Calculated properties

compound; symmetry; case; theory; remark; calculated smallest direct gap [eV]; measured
In₂Te₅; Cmc2₁, no. 36; -; PBE+D3; -; 0.805; -
CaCd2As2; P-3m1; -; PBE+D3(BJ); -; 0.200; -
Al₂PCl; Pmn2₁, no. 31; 2D sheet, 2-layer-thick film; HSE06@PBE; -; 2.504; -
(112̄0)-oriented CaSr₂F₆ surface; P3̄m1, no. 164; 3.9 Å thin film; PBE+D3; doubtful: the pseudopotential, basis or grid may have caused an error; 6.471; -
(010)-oriented SbPO₄ surface; P2₁/m, no. 11; 18.2 Å thin film; HSE06@PBE; -; 5.028; -
(001)-oriented SiGe surface; Pmma, no. 51; H-terminated 16.6 Å slab; HSEsol; -; 1.417; -
WSSe; R3m, no. 160; -; GLLB-SC; -; 2.138; WSSe (alloy, P63/mmc): optical gap = 1.77 eV (1 layer, micro-photoluminescence peak)
ZrHfS₄; I4̄m2, no. 119; -; PBEsol; -; 0.832; -
(112̄0)-oriented Mg₂SSe surface; R3m, no. 160; 4.1 Å thin film; r2SCAN; -; 3.382; -
KNaI2; R-3m; (11-20) surface, 4.7 Å film; LDA; -; 3.966; -
(100)-oriented Pb₅S₃Se₂ surface; Imm2, no. 44; 6.4 Å thin film; PBE; -; 0.771; -
Pt₂HfSSe₅; Cm, no. 8; 2D sheet, 1 monolayer; HSE06@PBE; -; 1.730; -
(100)-oriented ScYN₂ surface; P4/nmm, no. 129; 8.4 Å thin film; HSE06; -; 0.775; -
(001)-oriented HfSe₂ surface; P2₁/c, no. 14; 16.2 Å thin film; LDA; -; 0.930; bulk HfSe2 (1T, P-3m1): smallest direct gap = 2.02 eV (reflectivity)
MoSeS; P3̄m1, no. 164; 2D sheet, 1 monolayer; PBE+D3(BJ); -; 1.677; -
SiH; P3̄m1, no. 164; -; HSE06@PBE; -; 2.900; -
cotunnite (PbCl₂); -; -; GLLB-SC; -; 6.438; band gap = 4.88 eV (orthorhombic, 298 K)
(0001)-oriented β-Ge₃N₄ surface; P6₃/m, no. 176; 4.6 Å thin film; PBE; -; 0.372; -
diamond cubic Si; Fd-3m; (111) surface, 12.5 Å film, hydrogen-capped; HSE06@PBE; -; 2.451; bulk Si (Fd-3m): smallest direct gap = 3.4 eV (300 K)
AlGaSc₂N₄; P4/mmm, no. 123; -; HSE06; -; 1.926; -
SnPtS4; C2/m; sheet, 1 layer; LDA; -; 1.617; -
(110)-oriented γ-CuI surface; F4̄3m, no. 216; 14.7 Å thin film; HSE03; -; 2.653; bulk CuI (F-43m): band gap = 2.95 eV (298 K)
MgSrO₂; Pnma, no. 62; -; PBE0@PBE; -; 5.514; -
GeAsSe; Pnna, no. 52; -; GLLB-SC; -; 2.265; -
ZrHfSe₄; C2/m, no. 12; 2D sheet, 2-layer-thick film; HSE06@PBE; -; 1.323; -
P₂Se₃; P2₁/c, no. 14; -; PBE+D4; -; 1.571; -
(110)-oriented B1 CsCl surface; -; 12.2 Å thin film; PBEsol+D3(BJ); -; 4.142; bulk CsCl (Pm-3m): band gap = 8.3 eV
(112̄0)-oriented CdPbS₂ surface; R3̄m, no. 166; 6.0 Å thin film; HSE06@PBE; -; 1.145; -
GeSi5; Imm2; (100) surface, 3.9 Å film, hydrogen-capped; PBE0@PBE; -; 3.574; -
(010)-oriented BiSeI surface; Pnma, no. 62; 8.4 Å thin film; PBEsol; -; 1.746; BiSeI (Pnma): smallest direct gap = 1.39 eV (film, room-temperature photoluminescence peak)
(001)-oriented Ge surface; Cmcm, no. 63; H-terminated 6.6 Å slab; HSE06@PBE; doubtful: the k-points may have missed a band edge, or a crossing of bands; 1.235; -
(0001)-oriented alpha-quartz SiO₂ surface; -; 12.7 Å thin film; r2SCAN; -; 4.340; bulk SiO2 (P42/mnm): optical gap = 8.75 eV (single crystal, 290 K, optical absorption threshold)